Calculated properties

* WNi₇ [Fm-3m, cubic]: DFT-LDA density of states N(E) averaged over approximately E_F ± 0.2 eV 1.129 states/eV per atom
* InAl2BSb4 [P-4m2]: PET-OMat-S (machine-learned potential) G_Hill 26.68 GPa, Hill Young's modulus E_H 68.30 GPa, elastic stiffness constant C11 89.59 GPa, elastic stiffness constant C12 24.75 GPa, elastic stiffness constant C13 38.57 GPa, elastic stiffness constant C33 83.22 GPa
* ordered Mg₀.₂₅Zn₀.₇₅WO₄ [C2, monoclinic]: r2SCAN meta-GGA volume per atom 11.0 Å³ per atom
* Co₇Cu [Fm-3m, cubic]: PBEsol+SOC density of states N(E) averaged over approximately E_F ± 0.2 eV 1.280 states/eV per atom, max. atomic spin moment m_s 1.634 μB, maximum absolute m_orb over all atomic sites 0.077 μB
* La₃SnN₂ [I4/mmm, tetragonal], P = 3 GPa: HSE12s density of states N(E) averaged over approximately E_F ± 0.2 eV 0.361 states/eV per atom
* ordered In₀.₈Al₀.₂As₀.₂Sb₀.₈ [R3m, rhombohedral]: TM calculated band gap 0.00 eV
* Cu₂Bi₂SnO₄SeS [Cmcm, orthorhombic]: TASK density of states N(E) averaged over approximately E_F ± 0.4 eV 0.144 states/eV per atom
* Mn2PtNiN [P4/mmm], at 10 GPa: SevenNet-0 (machine-learned potential) K_0 178 GPa
* InGa3Al3As7 [R3m]: r2SCAN+D4 average electron effective mass 0.08 m_0
* Pt₃Au₃NiSn [Amm2, orthorhombic], lattice fixed to that of Pd₃Pt₃NiSn: r2SCAN meta-GGA calculated band gap 0.00 eV
* TiW₃C₂N₂ [P3m1, trigonal]: OFR2 calculated band gap 0.00 eV
* C2F4 [P21/c], at 2 GPa: HSE06+D3 average electron effective mass 1.47 m_0
* La₂CrAlO₆ [P4/mmm, tetragonal]: HSE06 hybrid DFT (remark: not the ground state) calculated band gap 3.34 eV
* WAu₃ [Pmmn, orthorhombic]: DFT (PBEsol) θ_D from elastic constants 222.1 K
* Fe₅Co₄Ni [P4/m, tetragonal], sheared by +1.5% between the [100] and [001] axes: optPBE-vdW magnetic moment per atom 2.08 Bohr magnetons per atom; vs experimental value: unstrained Fe5Co4Ni (alloy, Im-3m): saturation moment per atom = 2.126 μB (300 K, VSM saturation at room temperature)
* H₂Hg₂O₃ [P-3m1, trigonal], lattice fixed to that of H₂Cd₂O₃: r2SCAN+D3(BJ) density of states N(E) averaged over approximately E_F ± 0.2 eV 0.195 states/eV per atom
* CoPt2Ni3Si6 [P4mm], +1% uniaxial strain along [110], other dimensions held: DFT (PBEsol) calculated band gap 0.00 eV
* CsCl-type ReAl, lattice fixed to that of MnAl: CHGNet 0.3.0 (machine-learned potential) G_Hill 91.09 GPa, Hill Young's modulus E_H 255.6 GPa, elastic stiffness constant C11 508.8 GPa, elastic stiffness constant C12 402.4 GPa, elastic stiffness constant C44 130.6 GPa, Poisson's ratio from the Hill-averaged bulk and shear moduli 0.403
* CaPd4O8 [R-3m]: r2SCAN meta-GGA formation energy per atom -0.88 eV atom⁻¹
* Zr₃IrCo₂ [P-3m1, trigonal]: DFT (PBEsol) magnetic moment per atom 0.31 Bohr magnetons per atom
* C₂₇H₂₂N₂O [P-1, triclinic], P = 2 GPa: rVV10 volume per atom 8.0 Å³ per atom; vs experimental value: C27H22N2O (P-1) at ambient pressure: volume = 9.21 Å³/atom (110 K, diffraction)
* wurtz-stannite copper zinc silicon sulfide: HSE06 hybrid DFT calculated minimum vertical band gap 2.706 eV, median of the energy distribution of optical transitions 7.393 eV; vs experimental value: smallest direct gap = 3.48 eV (wurtz-stannite, single crystal, E parallel to c, extrapolated to 0 K, piezoreflectance)
* K₂Ag₃Br₅ [C2/m, monoclinic]: SevenNet-l3i5+D3(BJ) (machine-learned potential) lowest zone-center optical phonon frequency (negative if imaginary) 27.29 cm-1
* CsInS2 [R-3m]: LAK average electron effective mass 0.26 m_0